Computed values

r²SCAN gives ZrWRe2N6 (R3) a computed band-gap energy of 0.00 eV. r2SCAN+U predicts that Cu2MoO4 (#15) (temperature: 300) has a maximum directional κL at 300 K from the r2SCAN+U phonon Boltzmann transport equation of 7.38 W m⁻¹ K⁻¹, an average lattice thermal conductivity of the isotopically pure crystal at 300 K (BTE, r2SCAN+U) of 3.69 W m⁻¹ K⁻¹, a four-phonon contribution to the total scattering rate of heat-carrying phonons at 300 K (BTE, r2SCAN+U) of 23.5 %, a r2SCAN+U BTE phonon MFP at 50% thermal conductivity accumulation at 300 K of 16.4 nm, an a-axis lattice thermal conductivity κ_lat at 300 K (r2SCAN+U, phonon BTE) of 6.83 W m⁻¹ K⁻¹ and a b-axis lattice thermal conductivity κl at T = 300 K from Boltzmann transport theory at the r²SCAN+U level of 1.37 W m⁻¹ K⁻¹. HSE06 predicts that GeSi8C9 (I-4m2) (temperature: 300) has a lattice thermal conductivity along the most conductive direction at 300 K from the Boltzmann transport equation with HSE06 of 236.21 W m⁻¹ K⁻¹, an average isotopically pure lattice thermal conductivity at 300 K (BTE, HSE06) of 254.68 W m⁻¹ K⁻¹, a 4-phonon scattering normalised by total scattering for heat-transporting modes at 300 K (phonon Boltzmann equation, HSE06 hybrid DFT) of 1.1 %, a κ-weighted median phonon MFP (HSE06, BTE, 300 K) of 754.4 nm, a lattice contribution to the a-axis thermal conductivity at 300 K (HSE06 + BTE) of 198.20 W m⁻¹ K⁻¹ and a κph,b (300 K, HSE06 BTE) of 198.20 W m⁻¹ K⁻¹. HSE06 gives Li2GeS3 (#44) a computed band-gap energy of 2.36 eV. r²SCAN predicts that Nb6AuIn (#123) has a calculated density of 9.85 g cm⁻³, a cohesive energy per atom of 5.63 eV atom⁻¹ and a DOS at EF of 0.703 per eV per atom. r2SCANh, of the electrons alone, at long wavelengths gives ZnTiMoO6 (#146) a Δn of 0.378 and a real part of the refractive index of 2.177. r²SCAN predicts that KNiOF2 (#131) has a V/N of 12.3 Å^3/atom. r2SCAN+D4 gives PtSe2 (R-3m) a V/N of 22.8 Å^3/atom. Experiment gives PtSe2 (P-3m1) a volume of 20.18 Å³/atom (diffraction). a fit to the RPA's screening (on r2SCAN's bands) predicts that corundum (Al2O3) has an inverse screening length μ of 1.52 Å⁻¹. r2SCAN+rVV10 predicts that the TlNbI3Br2Cl(1 0 0) surface (#1) (remark: perhaps lowered by a distortion) has an E_surf of 0.15 J m-2. DD-r2SCANH with spin-orbit coupling gives Cs2ReN3 (#9) a computed band-gap energy of 3.49 eV. r2SCAN, with independent particles gives Sc2TaCo3 (Cmmm) an imaginary part of the film's refractive index at 193 nm of 2.39, a thin-film refractive index (n) at λ = 193 nm of 1.22 and a layer thickness d (OD = 3, λ = 193 nm) of 46 nm. r2SCAN+D4 predicts that the GaBCH3F3(10-12) surface (#164) (remark: perhaps lowered by a distortion) has an E_surf of 0.07 J m-2. r²SCAN gives Li5AgIn4Al2Te12 (#82) a G-modulus of 13 GPa and an E of 34 GPa. r2SCAN+rVV10 gives KNaCu6S4 (#164) a calculated density of 3.73 g cm⁻³, a ΔE vs. competing phases of 55 meV atom⁻¹ and a cohesive energy per atom of 3.77 eV atom⁻¹. r²SCAN gives the ScZr4Os5(1 3 -2) surface (#12) a WF of 3.53 eV. HSE06 gives Mg2SeS (P-4m2) a computed band-gap energy of 3.83 eV. r2SCAN+rVV10 gives YInS2 (#166) a calculated density of 4.39 g cm⁻³, a ΔE vs. competing phases of 65 meV atom⁻¹ and a cohesive energy per atom of 4.91 eV atom⁻¹. r2SCAN+rVV10 predicts that the CdZnIn4Sn2As8(1 0 2) surface (#81) has an E_surf of 0.72 J m-2. r2SCAN+rVV10 predicts that K6LiCoTa4O12F6 (P-3m1) has an E_form of -2.93 eV atom⁻¹. r2SCAN+rVV10 predicts that GeAsH (#156) has a G-modulus of 19 GPa and an E of 45 GPa. G₀W₀@r2SCAN gives Sn4As (#166) (start: r²SCAN) a τe at 2 eV (G₀W₀) of 9.1 fs, an electron λ_inel (2 eV, G₀W₀) of 13.6 nm, a G0W0 quasiparticle lifetime of holes 2 eV below the Fermi level of 8.2 fs, a hot-hole inelastic mean free path λh at 2 eV from one-shot GW of 7.5 nm and an electron λ_inel (5 eV, G₀W₀) of 2.8 nm. HSE06 predicts that Ca3WO6 (#7) (temperature: 300) has a phonon thermal conductivity along c at 300 K from Boltzmann transport calculations with the HSE06 hybrid functional of 2.19 W m⁻¹ K⁻¹. r2SCAN's bands fitted to HSE06's (with spin-orbit coupling) predicts that Tl2CaS2 (#166) (temperature: 900, bands: hse06, carriers: holes, doping: 19) has an Eg of the adopted band structure in HSE06 with spin-orbit interaction of 1.57 eV.